formula; space group; case; functional; remark; result; experimental value
1T-ZrSe2; -; -; HSEsol; -; V/N 25.4 Å³ per atom; -
HgCr2S4; Fd-3m, cubic; at the r2SCAN geometry; r2SCAN0; -; theoretical bandgap energy 1.93 eV; optical gap = 1.4 eV (spinel, 298 K)
BaFeF4; Cmc21, orthorhombic; -; revPBE+D3; -; V/N 15.9 Å³ per atom; volume = 15.33 Å³/atom (diffraction)
rock-salt EuSe; Fm-3m; -; HSE06+D3; -; theoretical smallest direct band-gap energy Eg,dir 0.93 eV; -
cubic ZrW2O8; P213, cubic; -; DFT (LDA); -; theoretical smallest direct band-gap energy Eg,dir 3.71 eV; band gap = 4.0 eV
KBiSe2; R-3m; -; B3LYP; -; "lattice constant a 4.355 Å; c-axis length 23.362 Å"; a = 4.264, c = 23.029 Å (298 K, synchrotron powder diffraction)
tetragonal BaC2; -; -; vdW-DF-cx; -; theoretical bandgap energy 1.48 eV; -
spodumene (LiAlSi2O6); -; -; RPBE; -; heat of formation -2.59 eV/atom; formation enthalpy = -3.166 eV/atom (α-spodumene)
cubic BAs; -; at the r2SCAN geometry; LC-ωPBE; -; theoretical bandgap energy 6.20 eV; band gap = 1.82 eV (cubic (zinc blende), single crystal, 300 K, UV-visible absorption)
wurtzite AlN; -; -; PBE+D3; the highest of several in any direction; LO phonon frequency at Γ 903 cm^-1; zone-centre LO phonon = 895 cm⁻¹ (wurtzite, 298 K, E1, Raman scattering)
B2 TmCd; -; -; DFT (r2SCAN); -; "sound velocity, longitudinal 3.43 km s⁻¹; transverse sound velocity 1.87 km s⁻¹; characteristic Debye temperature Θ 208 K"; -
Ni3S4; Fd-3m, cubic; -; revPBE+D3; D3 may have made this false; magnetic moment per atom 0.00 μB per atom; -
AlI3; P21/c, monoclinic; -; optB88-vdW; -; theoretical smallest direct band-gap energy Eg,dir 2.91 eV; -
C40 CrSi2; P6222, hexagonal; at the r2SCAN geometry; diffusion Monte Carlo; -; energy of cohesion 4.29 eV/atom; -
CaTe2O5; P21/c, monoclinic; -; B3LYP; -; clamped-ion dielectric permittivity ε(∞) 3.19; -
LaNi12B6; Cmc21, orthorhombic; -; r2SCAN+D4; -; heat of formation -0.42 eV/atom; -
Co2MnSn; Fm-3m, cubic; -; r2SCANh; -; "spin moment at the Co site 1.64 Bohr magnetons; spin moment at the Mn site 3.91 Bohr magnetons"; ordered moment = 0.75 μB (L2_1, for Co), ordered moment = 4 μB (L2_1, for Mn)
In2Te3; Imm2, orthorhombic; structure from r2SCAN with the rVV10 vdW correction; PBE0; -; theoretical smallest direct band-gap energy Eg,dir 1.59 eV; In2Te3 (F-43m): smallest direct gap = 1.14 eV (298 K)
γ-CuI; F-43m, cubic; -; PBE0; -; clamped-ion dielectric permittivity ε(∞) 4.88; electronic permittivity = 5.5 (zincblende)
pyrite-type CoSe2; -; -; r2SCAN+D4; -; V/N 16.7 Å³ per atom; volume = 16.76 Å³/atom (diffraction)
pyrite-type SiAs2; -; -; revTPSS; -; V/N 18.1 Å³ per atom; volume = 18.21 Å³/atom (diffraction)
rock-salt LiBr; Fm-3m, cubic; -; r2SCAN+rVV10; -; "highest Γ phonon frequency (with NAC) 344 cm^-1; LO phonon frequency at Γ 344 cm^-1"; zone-centre LO phonon = 325 cm⁻¹ (NaCl type, infrared reflectivity oscillator fit)
Sr2CuO2Br2; I4/mmm, tetragonal; -; r2SCANh; -; theoretical smallest direct band-gap energy Eg,dir 2.62 eV; -
CsMnBr3; P63/mmc, hexagonal; -; vdW-DF-cx; -; "c33 40.9 GPa; c44 4.7 GPa; c66 10.4 GPa"; C33 = 39.3 GPa (single crystal, 298 K, ultrasonic phase comparison), C44 = 2.9 GPa (single crystal, 298 K, ultrasonic phase comparison)
c-Si; -; -; DFT (PBEsol); -; "modulus of elasticity in shear (isotropic) 61.4 GPa; E (polycrystalline average) 151 GPa; isotropic Poisson's ratio 0.231; c11 156 GPa; c12 62.4 GPa; c13 62.4 GPa"; "shear modulus = 65 GPa (single crystal, approximate), Young's modulus = 162 GPa, Poisson's ratio = 0.22 (polycrystal, polysilicon), C11 = 167.5 GPa (diamond), C12 = 63.5 GPa (diamond, single crystal, 298 K, p-type, 160 ohm cm, Debye-Sears effect), C13 = 63.9 GPa (single crystal, literature standard; sample axes, axes 1 and 2 not cube axes)"
cubic GeTe; Fm-3m, cubic; -; r2SCANh; -; lattice constant a 5.964 Å; a = 5.996 Å (rock salt)
La4Cu6MnS10; P-1, triclinic; -; optB86b-vdW; -; heat of formation -1.28 eV/atom; -
wurtzite CdS; -; -; optB88-vdW; -; V/N 25.7 Å³ per atom; volume = 25.12 Å³/atom (diffraction)
IrSi3; P63mc, hexagonal; -; hybrid DFT (HSE06); -; V/N 15.3 Å³ per atom; volume = 13.57 Å³/atom (diffraction)
A15 Nb3Al; Pm-3n; -; r2SCAN-L; -; lattice constant a 5.185 Å; a = 5.187 Å (Cr3Si type, as cast)
rock-salt CsH; Fm-3m, cubic; -; PBE0; -; heat of formation -0.20 eV/atom; formation enthalpy = -49.8 kJ/mol (NaCl type, 298 K)
beta-Ge3N4; P63/m; -; r2SCAN-L; -; heat of formation -0.08 eV/atom; Ge3N4 (phase not stated): formation enthalpy = -15.1 kcal/mol (298 K)